Calculated properties

TeOF$_2$ (No. 29), N substituting for O, 25% N by PBEsol+D3(BJ) => net spin moment of the cell 1 μB, largest spin moment on one atom 0.300 μB
ordered PtS$_{0.75}$Se$_{1.25}$, In substituting for Pt (site 3 of 4) in a sheet, 1 in 12 by HSE06 (remark: doubtful) => work function 6.02 eV
InAl6N7 (Imm2), Mg substituting for Al (site 2 of 3), 16.7% Mg by PBEsol+SOC (remark: doubtful: the moment doesn't fit the electron count, so bands are partly filled on this k-mesh) => net spin moment of the cell 0.823 μB, largest spin moment on one atom 0.277 μB, largest orbital moment on one atom, in size 0.001 μB
HfTi$_6$Sn$_4$(10$\bar{1}$1) (No. 166), 9.5 Å film by PBEsol => surface energy 1.78 J/m²
ordered Hg$_{0.125}$Zn$_{0.875}$S (No. 8) by r2SCAN => lattice constant a 26.22 Å, lattice constant b 3.840 Å, lattice constant c 6.676 Å
NbSi (No. 198), neutral vacant Nb site, 32-atom cell, Si-rich by LDA (remark: doubtful: it includes the strain energy of another functional's geometry) => formation energy 2.89 eV
Rh$_4$CuAl$_3$ (No. 47), Ni substituting for Cu, 1 in 4 by optB86b-vdW (remark: doubtful: it includes the strain energy of another functional's geometry) => substitution energy 0.18 eV
Co2Sb3 (R-3c), (11-20) surface, 9.6 Å film by r2SCAN => density of states within about 0.2 eV of the Fermi level 0.620 states/eV per atom
KYO2 (P63/mmc), (11-20) surface, 5.1 Å film by LDA => ionization potential 3.30 eV
triclinic Ag$_2$Mo$_2$O$_7$ by PBEsol (remark: doubtful: this method may have relaxed the cell to another structure than the given one) => calculated widest gap near the Fermi level 1.221 eV, calculated gap between filled and empty levels 1.221 eV [observed: band gap = 2.63 eV (diffuse reflectance)]
PtS2, neutral S vacancy in a sheet, 36-atom cell, S-rich by mBEEF (remark: doubtful: it includes the strain energy of another functional's geometry) => formation energy 2.01 eV
ordered GaAs$_{0.4}$Sb$_{0.6}$(100) (No. 119), 4.2 Å film by HSE06 => calculated smallest direct gap 1.336 eV
In$_3$Ga$_3$P$_2$Sb$_4$ (No. 8), Pb substituting for In (site 1 of 3), 1 in 9 by PBEsol => substitution energy 0.78 eV
CaGa2As2O7 (R32) by HISS => elastic constant C13 29.66 GPa, elastic constant C33 106.6 GPa, elastic constant C44 14.34 GPa, Poisson's ratio (Hill average) 0.337
Ti$_4$V$_3$C$_3$N$_4$ (No. 160), Sn substituting for Ti (site 1 of 4), 8.33% Sn by r2SCAN+SOC (remark: doubtful: the cells may differ in a second way, such as a distortion that only some of them made, so their differences needn't come from the stated change) => density of states within about 0.4 eV of the Fermi level 0.440 states/eV per atom
URuGa(10$\bar{1}$0) (No. 189), 11.6 Å film by PBEsol => work function 3.51 eV